Computed values

Q: What does r2SCAN+rVV10 give for Mg2SbO3(OH)3 (Cm)?
A: The ρ is 3.93 g/cm^3 and the cohesive energy E_c is 4.48 eV per atom.

Task: estimate the HSE result for SiNF (Pca21).
Answer: computed band-gap energy 7.3 eV

Task: estimate the r²SCAN result for Cs2TeO4 (C2/m) (remark: without LO-TO splitting).
Answer: ω_max(Γ) 788 cm⁻¹

Task: estimate the r2SCAN+rVV10 result for CuNaO (I4/mmm).
Answer: lowest optical phonon frequency ω_opt(Γ) 74 cm⁻¹, maximum zone-center phonon frequency with LO-TO splitting 652 cm⁻¹, frequency of the softest polar mode 155 cm⁻¹ and Δn(0) 0.38

Q: What does r²SCAN give for BaAl2Si2O8 (C2/c)?
A: The magnetization M is 0.0 μB/atom.

Q: What does r²SCAN give for Rh9Ti5 (P-1)?
A: The formation energy is -0.8 eV per atom.

Task: estimate the HSE result for TlRbCs2F6 (Fm-3m).
Answer: computed band-gap energy 5.8 eV

Q: What does r2SCAN, Reuss's bound at 300 K give for Al4Si7P5 (P-4m2)?
A: The bulk modulus (Reuss bound) at 300 K calculated with r²SCAN is 89.6 GPa.

Q: What does r²SCAN give for Ni2In-type GaNiMn?
A: The E_compound − E_competing phases is -29 meV atom⁻¹ and the total density of states (TDOS) at E_F is 0.39 per eV per atom.

Task: estimate the r²SCAN result for WGe2 (Pnma).
Answer: ρ 11.58 g/cm^3, E_compound − E_competing phases 71 meV atom⁻¹, cohesive energy E_c 5.17 eV per atom and total density of states (TDOS) at E_F 0.11 per eV per atom
In the lab, WGe2 (MoSi2 type, I4/mmm) shows a density of 12.1 g/cm³ (X-ray density, Ge-rich limit of homogeneity range, X-ray powder diffraction).

Task: estimate the r²SCAN result for WOBr3 (P42/mnm).
Answer: average volume per atom 26 Å³/atom

Q: What does HSE give for NaCaScF6 (P3)?
A: The formation energy is -3.8 eV per atom.

Task: estimate the HSE result for PtYSb (F-43m).
Answer: magnetization M 0.0 μB/atom

Task: estimate the GGA-PBEsol result for PtBe (P4/mmm).
Answer: ρ 15.10 g/cm^3 and total density of states (TDOS) at E_F 0.21 per eV per atom

Task: estimate the HSE06+D3 result for chalcopyrite InAgSe2.
Answer: average volume per atom 27 Å³/atom
In the lab, it shows a volume of 27.00 Å³/atom (diffraction).

Q: What does GGA-PBEsol give for Rh3PrB2 (P6/mmm)?
A: The energy to promote an f electron to empty band states (Hubbard-I limit) is 2.9 eV.

Q: What does r2SCAN+rVV10 give for CaSb2Se2S2 (R-3m)?
A: The formation energy is -0.9 eV per atom.

Q: What does r²SCAN give for Ga3Nb3Si2O13 (P-62m)?
A: The magnetization M is 0.0 μB/atom.

Q: What does r2SCAN+rVV10 give for PdTe2 (P-3m1)?
A: The flat-surface absorptance averaged over the solar spectrum is 25 %, the −ε_1/ε_2 at 633 nm is 1.05, the reflectance R at λ = 633 nm is 78 %, the T_vis (daylight, 10 nm thick film) is 21 %, the ΔR between polarizations at 633 nm is 6 points and the average interband ε_2 from 800 to 2500 nm is 51.5.

Q: What does r²SCAN give for OsSi2 (C2/m)?
A: The B_0 is 219 GPa.

Task: estimate the r²SCAN result for ZnSrO2 (P4/mmm).
Answer: average volume per atom 14 Å³/atom
As measured, ZnSrO2 (Pnma) has a volume of 13.90 Å³/atom (diffraction).

Task: estimate the r2SCANh result for OsMg2H6 (R-3).
Answer: computed E_g^dir 4.61 eV and ρ 5.57 g/cm^3

Q: What does r2SCAN+U give for CoTlO2 (P21/m)?
A: The computed E_g^dir is 1.55 eV.

Task: estimate the r2SCAN+rVV10 result for NiP8 (C2/m).
Answer: average volume per atom 18 Å³/atom